Pb2ZrTiO6 (PZT 50/50) (R3m, rhombohedral)
functional: HSE03
calculated lowest direct band-gap energy E_dir: 4.038 eV

27R-silicon carbide, +1% equibiaxial strain in (0001)
functional: DFT-PBEsol
unit cell dimension a: 3.111 Å
unit-cell parameter c: 67.90 Å
ρ_calc: 3.159 g/cc
nearest-neighbor distance averaged over all atoms: 1.895 Å
minimum distance from Si to its nearest neighbors: 1.892 Å
distance from Si to its farthest first-shell neighbor: 1.901 Å
experiment: unstrained SiC (27R, R3m): a = 3.08, c = 68 Å, density = 3.21 g/cm³

MgSnO2 (P4mm, tetragonal)
functional: rVV10
V/N: 18 Å³ per atom

L11 CuNi
functional: DFT-PBE
remark: doubtful
density of states N(E) averaged over approximately EF ± 0.2 eV: 0.881 states/eV per atom
spin polarization P close to the Fermi level: -23.04 %
highest spin magnetic moment among all atomic sites: 0.168 μB

Ag2FeMn3O8 (Pmc21)
functional: PBE+U
highest spin magnetic moment among all atomic sites: 4.270 μB

InSc2YN4 (Cmme, orthorhombic)
functional: DFT-PBEsol
V/N: 12 Å³ per atom

NiZn5O6 (P3m1), -2% biaxial strain in the (0001) plane
functional: CHGNet 0.3.0 (machine-learned potential)
V/N: 12 Å³ per atom

Ni4FeRu3 (R-3m)
functional: LAK
total magnetic moment per atom: 1.1 Bohr magnetons per atom

WTiN2 (P-6m2, hexagonal)
functional: DFT (LDA)
remark: doubtful: it includes the strain energy of another functional's geometry
formation energy per atom: -1.7 eV/atom

SnGaV6 (Pm-3, cubic), in the ferromagnetic phase
functional: DFT-PBEsol
V/N: 14 Å³ per atom

Sn3CdPb2Te6 (P4/mmm, tetragonal), uniaxial [110] strain of +1%, laterally clamped
functional: DFT-PBEsol
nearest-neighbor distance averaged over all atoms: 3.080 Å
minimum distance from Sn to its nearest neighbors: 3.055 Å
distance from Sn to its farthest first-shell neighbor: 3.187 Å

SnFe4Ti2C (P4/mmm, tetragonal), -1.2% equibiaxial strain in (100)
functional: DFT (LDA)
unit-cell parameter c: 5.666 Å
ρ_calc: 8.505 g/cc
nearest-neighbor distance averaged over all atoms: 2.367 Å
minimum distance from Fe to its nearest neighbors: 2.321 Å
distance from Fe to its farthest first-shell neighbor: 2.784 Å
(100) out-of-plane strain: 1.242 %

NbTiSiGe (Pmmm, orthorhombic), +3% [001] uniaxial strain
functional: DFT-PBEsol
distance from Ge to its farthest first-shell neighbor: 3.034 Å
avg. transverse strain εT: -1.140 %

FeNbS4 (P-6m2)
functional: DFT-HSE06
calculated Eg: 0.0 eV

NiHfGe (F-43m, cubic)
functional: DFT-PBE
calculated lowest direct band-gap energy E_dir: 1.245 eV

TiO2 (titanium dioxide) (P3_121, trigonal), -1% equibiaxial strain in (0001)
functional: DFT-PBEsol
V/N: 20 Å³ per atom
experiment: unstrained TiO2 (P42/mnm): volume = 10.41 Å³/atom (diffraction)

matlockite-type SrFCl (P4/nmm, tetragonal)
functional: PET-MAD-S 1.6 (machine-learned potential)
V/N: 20 Å³ per atom
experiment: volume = 19.74 Å³/atom (diffraction)

NiZnO2 (Cm)
functional: DFT-PBE
remark: doubtful: it includes the strain energy of another functional's geometry
formation energy per atom: -1.0 eV/atom

Al4Se3S (P3m1)
functional: PBE+D3(BJ)
remark: without LO-TO splitting
highest-frequency Γ mode without LO–TO splitting: 471 cm^-1

GeSiN2O (Cm, monoclinic), -1.2% [001] uniaxial strain
functional: DFT-PBEsol
V/N: 13 Å³ per atom

HgTe (mercury telluride) (P6_3/mmc, hexagonal)
functional: DFT-PBE
V/N: 38 Å³ per atom
experiment: HgTe (F-43m): volume = 33.85 Å³/atom (diffraction)

HfSeTe, nanosheet
functional: DFT-r2SCAN
electron affinity (EA): 4.7 eV

HfZrSr2O6 (P4/mbm, tetragonal)
functional: MACE-MPA-0+D3(BJ) (machine-learned potential)
maximum phonon frequency at Γ (simulation cell): 793.9 cm^-1
configurational energy (I4/m ordering taken as zero): 0.174 meV per atom

Al3PAs2 (I-4m2, tetragonal)
functional: DFT-PBEsol
bulk elastic modulus: 77 GPa

CdZnW2O8 (P2)
functional: DFT-PBEsol
remark: doubtful
hole eff. mass (directional harmonic avg.): 1.066 m_0

Ni5PtCo3Fe3 (Pm, monoclinic), +1.2% [001] uniaxial strain
functional: EAM (force field)
V/N: 11 Å³ per atom

Hg2MgO3 (Cmc2_1, orthorhombic)
functional: MACE-MPA-0 (machine-learned potential)
lowest q = 0 optical phonon frequency ν_opt (minus sign if imaginary): 37.46 cm^-1

ScVAs2Br2 (Pm), +1% uniaxial strain along [010]
functional: PET-OMAD-S+D3(BJ) (machine-learned potential)
V/N: 21 Å³ per atom

pre-perovskite lead titanate (I4/m, tetragonal), -1% equibiaxial strain in (110)
functional: SevenNet-0 (machine-learned potential)
total energy per atom referenced to zero strain: 1.273 meV per atom
mean in-plane stress (negative in compression): -1.355 GPa

V3Ti2Ge3 (P63/mcm)
functional: DFT-PBE
density of states N(E) averaged over approximately EF ± 0.4 eV: 0.884 states/eV per atom
spin polarization P close to the Fermi level: 12.13 %
highest spin magnetic moment among all atomic sites: 0.753 μB

Cu2HgSnO4 (I-42m)
functional: DFT-r2SCAN
total magnetic moment per atom: 0.0 Bohr magnetons per atom

SnGe3Se3Te (Pm, monoclinic)
functional: rev-vdW-DF2
formation energy per atom: -0.2 eV/atom